{"formula": "Hg3SSe2", "sg": "I-4m2", "xc": "SevenNet-0 (machine-learned potential)", "minimum optical phonon frequency ω_min at the Γ point (imaginary modes negative) [1/cm]": 12.72}
{"formula": "lead aluminum tin oxide PbAl2SnO6", "sg": "R32", "xc": "SevenNet-l3i5 (machine-learned potential)", "remark": "without LO-TO splitting", "maximum zone-center phonon frequency (no LO-TO splitting) [1/cm]": 750}
{"formula": "MgO2", "sg": "R-3m", "case": "+3.6% shear strain between [1-100] and [0001]", "xc": "LDA", "elastic strain energy [meV/atom]": 2.250, "τ [GPa]": 2.066}
{"formula": "copper iodide CuI", "sg": "P3m1", "case": "(0001)-plane biaxial strain: +1%", "xc": "r²SCAN+D3(BJ)", "relative change in the (0001) interplanar spacing [%]": -0.598}
{"formula": "SiGa", "sg": "I-4m2", "xc": "PBE", "average volume per atom [Å³/atom]": 17}
{"formula": "Ru-Co-Ni compound RuCoNi2", "sg": "F-43m", "xc": "PET-OMat-S (machine-learned potential)", "average volume per atom [Å³/atom]": 12}
{"formula": "TiTaC2", "sg": "P4/mmm", "xc": "revPBE", "density of states within about 0.2 eV of the Fermi energy [states/eV per atom]": 0.301, "mean Fermi velocity ⟨v_F⟩ [10⁵ m/s]": 6.753, "Voigt–Reuss–Hill shear modulus [GPa]": 215.2, "Young's modulus E in the Hill approximation [GPa]": 516.1, "elastic tensor component C11 [GPa]": 562.8, "elastic tensor component C12 [GPa]": 178.8}
{"formula": "CoNi3GeSi3", "sg": "Pm", "xc": "PET-OMat-S (machine-learned potential)", "Voigt–Reuss–Hill shear modulus [GPa]": 67.81, "Young's modulus E in the Hill approximation [GPa]": 178.8, "ν_VRH": 0.319, "v_L (polycrystal) [km s⁻¹]": 6.232, "transverse acoustic velocity v_T in polycrystalline form [km s⁻¹]": 3.214, "elastic-constant Debye temperature T_D [K]": 463.0}
{"formula": "B1 SrS", "xc": "r²SCAN", "ρ [g/cm3]": 3.596, "mean nearest-neighbor separation [angstrom]": 3.023, "a-axis lattice constant [angstrom]": 6.047, "average S-site bond length (6 nearest neighbors) [angstrom]": 3.023, "lab value": "density 3.643 g/cm³, a = 6.02 Å (298 K)"}
{"formula": "hafnium titanium molybdenum sulfide HfTiMoS6", "case": "isolated sheet", "xc": "HSE06", "remark": "doubtful: this k-mesh is coarse for a metal", "vacuum work function [eV]": 6.3}
{"formula": "lanthanum scandium titanium oxide La2ScTiO6", "sg": "P4/mmm", "case": "at 2 gigapascals", "xc": "PBE", "remark": "doubtful", "net magnetic moment μ [μB per atom]": 0.0}
{"formula": "double perovskite Cs2NaInCl6", "xc": "HSE06@PBE", "calculated band-gap energy [eV]": 4.6, "lab value": "optical gap 4.9 eV (powder, UV-vis absorption)"}
{"formula": "InS", "case": "sheet", "xc": "PBE", "a-axis lattice constant [angstrom]": 3.908, "mean nearest-neighbor separation [angstrom]": 2.546, "vertical distance between the top and bottom atoms [angstrom]": 5.180, "minimum first-shell coordination distance d_min of S [angstrom]": 2.546, "d_max from S to its first coordination shell [angstrom]": 2.546}
{"formula": "B2NP", "sg": "R3m", "xc": "PET-OMat-S (machine-learned potential)", "elastic tensor component C44 [GPa]": 185.8, "ν_VRH": 0.163, "Vickers hardness (empirical model) [GPa]": 28.33, "v_L (polycrystal) [km s⁻¹]": 12.18, "transverse acoustic velocity v_T in polycrystalline form [km s⁻¹]": 7.729, "elastic-constant Debye temperature T_D [K]": 1226}
{"formula": "AlBiFe2O6", "sg": "R3", "case": "on the lattice of ScBiFe2O6", "xc": "r²SCAN+rVV10", "maximum local spin moment [μ_B]": 4.129}
{"formula": "Sc2Se2Te", "case": "isolated sheet", "xc": "PBEsol", "in-plane ⟨Y_2D⟩ [N/m]": 75.73}